Computed values

| Compound | Space group | Case | Theory | Remark | Result | experiment |
|---|---|---|---|---|---|---|
| Sn3Ge2Si | P3m1 | +1.5% (0001) biaxial strain | r2SCAN | - | lattice parameter a 4.362 Å; cell parameter along the c axis 21.13 Å; mass density 5.050 g/cc; nearest-neighbor distance averaged over all atoms 2.612 Å; distance from germanium to the closest atom in its first coordination shell 2.405 Å; longest Ge bond length in the first coordination shell 2.669 Å | - |
| V5B6 | Cmmm | -1.2% (001) biaxial strain | r2SCAN | - | lattice parameter a 2.931 Å; lattice constant b 20.89 Å; cell parameter along the c axis 3.054 Å; mass density 5.675 g/cc; nearest-neighbor distance averaged over all atoms 1.960 Å; distance from vanadium to the closest atom in its first coordination shell 2.198 Å | V5B6 (Cmmm): a = 2.974 Å (quoted experiment, on the paper's own axes) |
| Zr2TiCu3 | P4/mmm | - | r2SCAN | - | lattice parameter a 3.194 Å; cell parameter along the c axis 9.616 Å; mass density 7.127 g/cc; nearest-neighbor distance averaged over all atoms 2.731 Å | - |
| Ti2Te | Cmcm | - | PBEsol | - | lattice parameter a 3.533 Å; lattice constant b 13.31 Å; cell parameter along the c axis 4.504 Å; mass density 7.003 g/cc; nearest-neighbor distance averaged over all atoms 2.807 Å | - |
| tetragonal GeO2 | - | - | PBEsol | - | lattice parameter a 4.426 Å; cell parameter along the c axis 2.887 Å; mass density 6.144 g/cc; nearest-neighbor distance averaged over all atoms 1.885 Å; distance from oxygen to the closest atom in its first coordination shell 1.885 Å; longest O bond length in the first coordination shell 1.917 Å | a = 4.388, c = 2.859 Å (tetragonal, X-ray diffraction), density 6.239 g/cm³ (tetragonal, 298 K) |
| SrCr2O5 | P2_1/m | - | PBEsol | - | lattice parameter a 4.937 Å; lattice constant b 3.823 Å; cell parameter along the c axis 10.69 Å; mass density 4.471 g/cc; nearest-neighbor distance averaged over all atoms 1.844 Å; interaxial angle β in the conventional cell 90.03 degrees | - |
| RaSrSTe | R3m | - | HSE06 | - | lattice parameter a 4.674 Å; cell parameter along the c axis 23.20 Å; mass density 5.372 g/cc; nearest-neighbor distance averaged over all atoms 3.231 Å | - |
| Lu2Sc6SbAs7 | Imm2 | -2% uniaxial strain parallel to [010] | r2SCAN | - | lattice parameter a 7.934 Å; lattice constant b 10.93 Å; cell parameter along the c axis 7.932 Å; mass density 6.109 g/cc; nearest-neighbor distance averaged over all atoms 2.717 Å; distance from antimony to the closest atom in its first coordination shell 2.800 Å | - |
| Ca2HfZr3Ir4 | C222 | - | r2SCAN | - | lattice parameter a 6.354 Å; lattice constant b 11.05 Å; cell parameter along the c axis 6.356 Å; mass density 9.685 g/cc; nearest-neighbor distance averaged over all atoms 2.786 Å | - |
| In2AsBi | I-42d | - | r2SCAN | - | lattice parameter a 6.442 Å; cell parameter along the c axis 12.78 Å; mass density 6.433 g/cc; nearest-neighbor distance averaged over all atoms 2.728 Å | - |
| InGaAl3P5 | R3m | +2.4% (0001) biaxial strain | r2SCAN | - | lattice parameter a 4.018 Å; cell parameter along the c axis 47.66 Å; mass density 3.143 g/cc; nearest-neighbor distance averaged over all atoms 2.388 Å; distance from phosphorus to the closest atom in its first coordination shell 2.352 Å; longest P bond length in the first coordination shell 2.552 Å | - |
| ordered In0.5Ga0.5N | P-3m1 | - | r2SCAN | - | lattice parameter a 3.144 Å; cell parameter along the c axis 15.48 Å; mass density 7.989 g/cc; nearest-neighbor distance averaged over all atoms 2.214 Å | - |
| GaAl7P2As6 | Pm | -1% (100) biaxial strain | HSE06 | - | lattice parameter a 6.927 Å; lattice constant b 3.937 Å; cell parameter along the c axis 13.05 Å; mass density 3.644 g/cc; nearest-neighbor distance averaged over all atoms 2.407 Å; distance from gallium to the closest atom in its first coordination shell 2.396 Å | - |
| Y6WS12 | R-3 | -0.8% (0001) biaxial strain | HSE06 | - | lattice parameter a 11.55 Å; cell parameter along the c axis 11.31 Å; mass density 4.200 g/cc; nearest-neighbor distance averaged over all atoms 2.537 Å; distance from yttrium to the closest atom in its first coordination shell 2.629 Å; longest Y bond length in the first coordination shell 3.043 Å | - |
| Hf3IrAg2Al3 | P-62m | pressure: 12 GPa | r2SCAN | - | lattice parameter a 6.496 Å; cell parameter along the c axis 4.079 Å; mass density 11.41 g/cc; nearest-neighbor distance averaged over all atoms 2.584 Å; average Ag-site bond length (9 nearest neighbors) 2.728 Å | - |
| BaSn2O3 | C2/c | pressure: 2 GPa | r2SCAN | - | lattice parameter a 5.601 Å; lattice constant b 10.71 Å; cell parameter along the c axis 8.019 Å; mass density 5.841 g/cc; nearest-neighbor distance averaged over all atoms 2.157 Å | - |
| Ruddlesden-Popper Ba2SnO4 | I4/mmm | pressure: 3 GPa | HSE06 | - | lattice parameter a 4.117 Å; cell parameter along the c axis 13.16 Å; mass density 6.808 g/cc; nearest-neighbor distance averaged over all atoms 2.211 Å; d_avg (Ba site to first-shell neighbours) 2.595 Å | Ba2SnO4 (I4/mmm): density 6.4 g/cm³ (nanostructure, experimental, nanocrystalline powder, hydrostatic in toluene); Ba2SnO4 (I4/mmm) at ambient pressure: a = 4.143 Å (neutron powder diffraction) |
| BiTiF6 | R-3 | - | r2SCAN | doubtful | lattice parameter a 5.343 Å; cell parameter along the c axis 15.02 Å | - |
| MgB2GeO6 | R-3 | pressure: 2 GPa | HSE06 | - | lattice parameter a 4.556 Å; cell parameter along the c axis 14.33 Å; mass density 4.149 g/cc; nearest-neighbor distance averaged over all atoms 1.497 Å; distance from oxygen to the closest atom in its first coordination shell 1.373 Å; longest O bond length in the first coordination shell 1.373 Å | - |
| C10H10O2S2 | C2/c | -1.5% biaxial strain in the (010) plane | HSE06+D3 | - | lattice parameter a 21.97 Å; lattice constant b 5.394 Å; cell parameter along the c axis 9.005 Å; mass density 1.507 g/cc; nearest-neighbor distance averaged over all atoms 1.180 Å; distance from oxygen to the closest atom in its first coordination shell 1.351 Å | C10H10O2S2 (C2/c): a = 22.175, b = 5.392, c = 9.083 Å (single crystal, 153 K, single-crystal X-ray diffraction, on the paper's own axes) |
| HfTa2S2Se4 | P3m1 | - | r2SCAN+D3(BJ) | - | lattice parameter a 3.471 Å; cell parameter along the c axis 19.63 Å; mass density 7.465 g/cc; nearest-neighbor distance averaged over all atoms 2.579 Å | - |
| FrCrS2 | R-3m | FM configuration | PBEsol | - | lattice parameter a 3.708 Å; cell parameter along the c axis 22.87 Å; mass density 6.202 g/cc; nearest-neighbor distance averaged over all atoms 2.682 Å | - |
| V6GePb | Pm-3 | pressure: 6 GPa | r2SCAN | - | lattice parameter a 4.823 Å; mass density 8.665 g/cc; nearest-neighbor distance averaged over all atoms 2.374 Å; average Pb-site bond length (12 nearest neighbors) 2.729 Å | - |
| Si3Ge6C | R3m | +1% uniaxial strain parallel to [0001] | r2SCAN | - | lattice parameter a 3.819 Å; cell parameter along the c axis 47.34 Å; mass density 4.433 g/cc; nearest-neighbor distance averaged over all atoms 2.274 Å; distance from germanium to the closest atom in its first coordination shell 2.285 Å; longest Ge bond length in the first coordination shell 2.477 Å | - |
| MnFeCoNi | I-4m2 | at 6 GPa | PBEsol | - | lattice parameter a 3.430 Å; cell parameter along the c axis 6.874 Å; mass density 9.382 g/cc; nearest-neighbor distance averaged over all atoms 2.425 Å; distance from manganese to the closest atom in its first coordination shell 2.425 Å; longest Mn bond length in the first coordination shell 2.428 Å | - |
| Pd4CuAgSn2 | P4/nmm | pressure: 4 GPa | r2SCAN | - | lattice parameter a 4.413 Å; cell parameter along the c axis 12.91 Å; mass density 11.02 g/cc; nearest-neighbor distance averaged over all atoms 2.716 Å; distance from palladium to the closest atom in its first coordination shell 2.679 Å; longest Pd bond length in the first coordination shell 3.375 Å | - |
| CdHgSe2 | P-4m2 | - | PBEsol | - | lattice parameter a 4.330 Å; cell parameter along the c axis 12.22 Å; mass density 6.827 g/cc; nearest-neighbor distance averaged over all atoms 2.647 Å | - |
| CuNCO | Cm | - | r2SCAN | - | lattice parameter a 6.638 Å; lattice constant b 11.47 Å; cell parameter along the c axis 5.579 Å; mass density 3.304 g/cc; nearest-neighbor distance averaged over all atoms 1.370 Å; interaxial angle β in the conventional cell 91.62 degrees | - |
| TiV2NiSi2 | R-3m | -3% (0001) biaxial strain | r2SCAN | - | lattice parameter a 3.613 Å; cell parameter along the c axis 24.00 Å; mass density 4.858 g/cc; nearest-neighbor distance averaged over all atoms 2.422 Å; distance from titanium to the closest atom in its first coordination shell 2.601 Å; longest Ti bond length in the first coordination shell 2.927 Å | - |
| Zn4Cd6SeSTe8 | P1 | - | r2SCAN | - | lattice parameter a 7.653 Å; lattice constant b 8.856 Å; cell parameter along the c axis 9.937 Å; mass density 5.586 g/cc; nearest-neighbor distance averaged over all atoms 2.606 Å; distance from sulfur to the closest atom in its first coordination shell 2.352 Å | - |
| Cd7BeS6Se2 | P3m1 | -2% (11-20) biaxial strain | HSE06 | - | lattice parameter a 4.084 Å; cell parameter along the c axis 26.59 Å; mass density 4.851 g/cc; nearest-neighbor distance averaged over all atoms 2.464 Å; distance from cadmium to the closest atom in its first coordination shell 2.519 Å; longest Cd bond length in the first coordination shell 2.626 Å | - |
| MnPd5As | P4/mmm | FM configuration | PBEsol | - | lattice parameter a 3.932 Å; cell parameter along the c axis 6.854 Å; mass density 10.37 g/cc; nearest-neighbor distance averaged over all atoms 2.554 Å | - |